Nb2CN (R-3m), (11-20) surface, 9.4 Å film
functional: SevenNet-0 (machine-learned potential)
surface energy: 1.97 J/m2

Ba2ZrSnO6 (P4/mmm), neutral O vacancy (next to 2 Zr), 30-atom cell, from the pure elements
functional: SevenNet-l3i5 (machine-learned potential)
formation energy: 5.77 eV

ordered Mg0.5Zn0.5O (R-3m, #166), (10-10) face, 5.3 Å thick
functional: RPBE+D3
calculated smallest direct gap: 1.157 eV
observed: Mg0.5Zn0.5O (alloy, P63mc): band gap 4.5 eV (film)

AlCu2InO4 (P-3m1, #164), neutral In vacancy (V_In), 32 atoms/cell
functional: DFT-PBE
mean outward shift of the defect site's first shell of neighbours: 0.101 Å
largest shift of a host atom: 0.201 Å